LDA gives α-Cr a V/N of 10.9 Å3/atom. Experimentally, Cr (Im-3m) has a volume of 11.99 Å³/atom (diffraction).
r²SCAN predicts that WIrCo2 in Cmcm (-0.8% biaxial strain in the (010) plane) has a magnetization M of 0.36 μ_B/atom.
PBEsol predicts that Rh2O3(II)-type Fe2O3 in Pbcn, no. 60 (+1% uniaxial strain parallel to [100]) (remark: doubtful) has a V/N of 8.2 Å3/atom. Experimentally, unstrained Fe2O3 (R-3c) has a volume of 10.04 Å³/atom (diffraction).
HSEsol gives RhOsSr2O6 in R-3, no. 148 a maximum site-projected spin moment of 2.053 Bohr magnetons.
rev-vdW-DF2 predicts that alpha-GeSe in Pnma (-3% biaxial strain in the (001) plane) has a V/N of 23.2 Å3/atom. Experiment gives unstrained GeSe (Pnma) a volume of 22.91 Å³/atom (diffraction).
r²SCAN+D3(BJ) gives Mo3VS7Te in P3m1, no. 156 (lattice parameters set to TaMo3S7Te values) an average nearest-neighbor distance of 2.429 Å and a mean bond length between the V site and its 6 nearest neighbours of 2.377 Å.
HSE06 predicts that Pt5Ga3 in Pbam (-1% uniaxial strain along [001]) has a calculated band gap of 0.00 eV.
vdW-DF-cx predicts that HgMgRb2F6 in Fm-3m, no. 225 has a heat of formation of -2.88 eV per atom.
HSE06+D3(BJ) gives C6ClI2N3O6 in C2, no. 5 (remark: doubtful) a conduction-band effective mass of 4.87 m_0.
PBEsol gives Ba2Mo2NO5 in P4/mmm a stiffness matrix element C33 of 368.5 GPa, a stiffness matrix element C44 of 104.4 GPa, a Poisson's ratio (Hill) of 0.259, a longitudinal sound speed in the polycrystalline material of 6.955 km s⁻¹, a polycrystalline transverse sound velocity of 3.964 km s⁻¹ and a θD from the mean sound velocity of 559.4 K.
MACE-MPA-0 (machine-learned potential) gives HgCu2SiS3Se in Cm, no. 8 a V/N of 20.7 Å3/atom.
PBEsol gives CuPdRhZr in Pmmm, no. 47 an average DOS within approximately ±0.2 eV of the Fermi level of 0.204 states/eV per atom, an average electron speed at the Fermi level of 4.060 10⁵ m/s, an arithmetic mean of the Voigt and Reuss shear moduli of 87.56 GPa, a polycrystalline Young's modulus (Hill) of 228.2 GPa, a Poisson's ratio (Hill) of 0.303 and a longitudinal sound speed in the polycrystalline material of 5.506 km s⁻¹.